First-principles data

[rev-vdW-DF2] Ge2SSe [Pmc21, No. 26]: lattice parameter a = 3.788 angstrom, b-axis lattice constant = 4.341 angstrom, c = 10.79 angstrom, mass per unit volume = 4.799 g/cm³, mean nearest-neighbour distance = 2.486 angstrom, mean interlayer d-spacing = 5.393 angstrom
[PBE+D3(BJ)] SbI4 [Imma, No. 74], Pb incorporated on the Sb sublattice (Pb_Sb), 1 in 6: lattice parameter a = 8.456 angstrom, b-axis lattice constant = 8.487 angstrom, c = 10.88 angstrom, average bond length at the dopant site (6 nearest neighbors) = 3.210 angstrom, atomic volume change ΔΩ/Ω0 = 1.372 %
[DFT (LDA)] InAl2N3 [Cm], Si substituting for In (site 1 of 2), 16.7% Si: lattice parameter a = 11.82 angstrom, b-axis lattice constant = 3.190 angstrom, c = 7.568 angstrom, average bond length at the dopant site (4 nearest neighbors) = 1.794 angstrom, atomic volume change ΔΩ/Ω0 = -1.938 %
[DFT-PBEsol] LiLa4AuO8 [Cmmm]: lattice parameter a = 5.707 angstrom, b-axis lattice constant = 12.35 angstrom, c = 5.707 angstrom; vs experimental value: a = 5.762, b = 12.466, c = 5.768 Å (diffraction, on the paper's own axes)
[DFT-PBEsol] SnRuBa2O6 [P4/mmm, No. 123], Sb incorporated on the Sn sublattice (Sb_Sn), 1 in 4: lattice parameter a = 4.017 angstrom, c = 8.224 angstrom, average bond length at the dopant site (6 nearest neighbors) = 1.982 angstrom, atomic volume change ΔΩ/Ω0 = 0.115 %
[DFT-PBEsol] Mg2VBr6 [P-31m], Zn substituting for Mg, 1 in 6: lattice parameter a = 6.529 angstrom, c = 5.918 angstrom, average bond length at the dopant site (6 nearest neighbors) = 2.616 angstrom, atomic volume change ΔΩ/Ω0 = -0.762 %
[DFT-PBEsol] InAu3 [I4/mmm, No. 139]: lattice parameter a = 4.118 angstrom, c = 8.436 angstrom, mass per unit volume = 16.38 g/cm³, mean nearest-neighbour distance = 2.912 angstrom, shortest nearest-neighbor distance = 2.912 angstrom
[DFT-PBEsol] AlGa3P2As2 [P3m1, No. 156]: lattice parameter a = 3.918 angstrom, c = 12.90 angstrom